Calculated properties

Experiment gives HfO2 (monoclinic, P21/c) a smallest direct gap of 5.61 eV (powder, 300 K, diffuse reflectance). With HSEsol, we obtain for HfO2 (space group P3121) a calculated E_g (direct) of 6.109 eV.

Calculations on the copper zinc gallium sulfide Cu2ZnGa2S5 (space group Cm) (+2.4% biaxial strain in the (010) plane, other dimensions held) with r2SCAN meta-GGA yield a hole effective mass (harmonic mean over directions) of 0.834 m_e, a strain energy E_s of 12.27 meV per atom and an avg. in-plane stress (+ = tension) of 4.230 GPa.

With DFT (PBEsol), we obtain for intermetallic Ta4VFe5 (space group P4/mmm) a formation energy of -0.2 eV/atom.

Calculations on PdNiAu6 (space group I4/mmm) (+2% biaxial strain in the (001) plane) with r2SCAN meta-GGA yield an out-of-plane strain normal to (001) of -3.452 %.

With r2SCAN meta-GGA, we obtain for Zn4TeSSe2 (space group Pm) (Pm order with 46% unlike pairs) a ΔE relative to the Pm ordered structure (62% unlike pairs) of -4.790 meV per atom.

With MACE-MPA-0 (machine-learned potential), we obtain for intermetallic W2MoPt (space group R-3m) an elastic modulus C11 of 215.5 GPa, an elastic modulus C12 of 239.1 GPa, an elastic modulus C13 of 167.4 GPa, an elastic modulus C33 of 356.7 GPa and an elastic modulus C44 of -184.7 GPa.

Calculations on Sc4TeSe5 (space group C2) (+3.6% uniaxial strain along [100], other dimensions held) with HSE06 hybrid DFT yield a calculated band gap of 1.8 eV.

Calculations on Bi2InO4F (space group C2/m) (-1.6% biaxial strain in the (001) plane) with HSE06 hybrid DFT yield a calculated E_g (direct) of 3.485 eV and a median optical transition energy E_med of 7.608 eV.

Calculations on the magnesium molybdenum nitride Mg3MoN4 (space group Pmn21) (+1.5% biaxial strain in the (010) plane) with DSH yield a calculated band gap of 5.0 eV.

Calculations on Zr3TaNb8 (space group R3m) with HSE06 hybrid DFT yield a volume of 20 A^3/atom.

With HISS, we obtain for intermetallic GdAg2In (space group Pm-3m) (remark: doubtful: it includes the strain energy of another functional's geometry) an energy per atom referenced to the Fm-3m atomic arrangement of 186.3 meV per atom.

Experimentally, Bi2S3 (Pnma) has a band gap of 1.3 eV (298 K). With r2SCAN meta-GGA, we obtain for bismuth trisulfide (Bi2S3) (space group P21/m) a calculated band gap of 1.5 eV.

With MACE-MPA-0 (machine-learned potential), we obtain for TaZnTl2 (space group P4/mmm) a formation energy of 0.5 eV/atom.

With r2SCAN meta-GGA, we obtain for the scandium aluminum phosphide ScAl2P6 (space group P6/mmm) a formation energy of 0.1 eV/atom.

Calculations on Re2SSeTe2 (space group R3m) with PBEsol+SOC yield a magnetic moment per atom of 0.0 μ_B/atom.

Calculations on cubic Heusler Mn3Ge (space group Fm-3m) with DFT (PBEsol) (remark: doubtful) yield a mass density of 8.643 g/cm³, a mean distance to the closest neighbouring atom of 2.456 angstrom, a unit-cell edge length a of 5.672 angstrom and an average distance from the Mn site to its 8 nearest neighbors of 2.456 angstrom.

Calculations on gallium orthoarsenate (GaAsO4) (space group C2/m) with CHGNet 0.3.0+D3(BJ) (machine-learned potential) (remark: doubtful: it relaxed to a cell whose proportions differ from the given one's by over 8%) yield a Voigt–Reuss–Hill shear modulus of 42.62 GPa, an isotropic Young's modulus in the Voigt–Reuss–Hill (VRH) scheme of 116.9 GPa, a Voigt-Reuss-Hill Poisson ratio ν_VRH of 0.371, a longitudinal wave speed c_L in a polycrystal of 6.391 km/s, a v_t (polycrystal) of 2.895 km/s and an elastic Debye temperature θ_D of 432.4 K.

With r2SCAN meta-GGA, we obtain for CePt2Zn3 (space group P6/mmm) (-3% biaxial strain in the (0001) plane) (remark: doubtful) a strain energy E_s of 18.01 meV per atom and an avg. in-plane stress (+ = tension) of -5.742 GPa.

Calculations on intermetallic MnFe3Al4 (space group P4/mmm) with optPBE-vdW yield a magnetic moment per atom of 0.5 μ_B/atom.

Calculations on the magnesium zinc titanium oxide MgZnTiO4 (space group Cm) with DFT (PBEsol) yield a median optical transition energy E_med of 6.252 eV.

Calculations on intermetallic Pd2Co3Pt2Ni (space group I-4m2) (-1.5% biaxial strain in the (100) plane) with r2SCAN meta-GGA yield a volume of 13 A^3/atom.

With r2SCAN+SOC, we obtain for the iridium cadmium silicide Ir4Cd3Si (space group I4/mmm) a formation energy of 0.1 eV/atom.

With r2SCAN+D4, we obtain for C8H7BrO2 (space group P-1) (at 8 GPa) a calculated band gap of 2.1 eV.

With HSE06 hybrid DFT, we obtain for the hafnium nickel silicide HfNi2Si2 (space group I4/mmm) (-1% uniaxial strain along [110]) a mean density of states in a window of roughly ±0.2 eV centred on E_F of 0.324 states/eV per atom.

In experiments on unstrained RuAl2 (Fddd), the band gap is 0.3 eV (polycrystal, 95% dense, Arrhenius fit of resistivity above 500 K). Calculations on intermetallic RuAl2 (space group I4/mmm) (+2% uniaxial strain along [110]) with TASK yield a calculated band gap of 0.0 eV.

When unstrained ZrS2 (phase not stated) is measured, the band gap is 1.68 eV (single crystal, 298 K, indirect, E perpendicular to c, optical transmission). Calculations on ZrS2 (space group P63mc) (+1% biaxial strain in the (0001) plane) with r2SCAN+rVV10 yield a calculated band gap of 1.3 eV.

Calculations on the cadmium mercury zinc telluride CdHgZn2Te4 (space group Pmm2) (Pm order with 62% unlike pairs) with DFT (PBEsol) yield a volume of 31 A^3/atom.

Calculations on KNiO6I (space group P312) (+2.4% uniaxial strain along [0001]) with vdW-DF-C09 yield an effective mass of electrons of 2.90 m_e.

With DFT (PBEsol), we obtain for Co2PtNiSi2 (space group P-4m2) a bulk modulus K of 209 GPa.

Calculations on neptunium hexaboride (NpB6) (space group P4/mmm) with PBEsol+SOC yield a magnetic moment per atom of 0.0 μ_B/atom.

With r2SCAN meta-GGA, we obtain for HoY2O4I (space group P4/mmm) (on the lattice of HoBi2O4I) a magnetic moment per atom of 0.5 μ_B/atom.

Calculations on BaCdNH (space group P63mc) with HLE17 yield a strong-absorption edge at α = 10 × 10⁴ cm⁻¹ of 2.787 eV, a R at 589 nm of 21.50 %, a 589 nm refractive index of 2.712, a k at 589 nm of 0.199, a 193 nm refractive index of 1.666 and a k at 193 nm of 1.117.